Simulation summary

| compound | space group | system | functional | remark | result | expt. |
|---|---|---|---|---|---|---|
| NaSbF6 | Fm-3m | - | LDA | - | calculated lowest direct bandgap 4.587 eV | - |
| ReNCl | P4/nmm | - | GGA-PBEsol | - | formation enthalpy 0.26 eV atom⁻¹ | - |
| Ag6SbPS6 | R3 | - | r²SCAN | - | formation enthalpy -0.19 eV atom⁻¹ | - |
| HgGa2Te2Se2 | P1 | - | MVS | - | calculated lowest direct bandgap 2.080 eV | - |
| SmSF | P4/nmm | - | r²SCAN | - | volume 17.5 Å^3/atom | volume = 17.18 Å³/atom (diffraction) |
| PdPt3GeSi3 | R3m | - | r²SCAN | - | volumetric mass density 11.63 g/cm^3; avg. NN distance rNN 2.495 Å; unit cell dimension a 6.903 Å; cell length c 8.807 Å; average Pt-site bond length (13 nearest neighbors) 2.947 Å | - |
| Co3In2 | P-3m1 | - | r2SCAN+SOC | - | magnetic moment 1.01 μB per atom | - |
| Sr2Sc2O5 | P4/mmm | uniaxial strain ε = -3% along [100] | HSE | - | cell length c 7.921 Å; volumetric mass density 4.395 g/cm^3; avg. NN distance rNN 2.177 Å; shortest Sc nearest-neighbour distance 1.964 Å; longest center-to-vertex distance in the Sc coordination polyhedron 2.094 Å; average lateral strain 1.513 % | - |
| cinnabar (HgS) | - | - | vdW-DF3-opt1 | - | calculated lowest direct bandgap 1.242 eV | band gap = 2.1 eV (red HgS) |
| LiLa2AuO2Se2 | P-4m2 | - | TM | - | volume 18.8 Å^3/atom | - |
| TiIr2B4 | Immm | - | RPA@r2SCAN | doubtful: it includes the strain energy of another functional's geometry | formation enthalpy -0.47 eV atom⁻¹ | - |
| Ta8NbV5 | Pm | uniaxial strain ε = -1% along [100] | GGA-PBEsol | - | density of electronic states g(E) within roughly 0.4 eV on either side of the Fermi level 1.450 states/eV per atom; strain energy Es 0.667 meV per atom; uniaxial stress (+ tensile, − compressive) -1.341 GPa | - |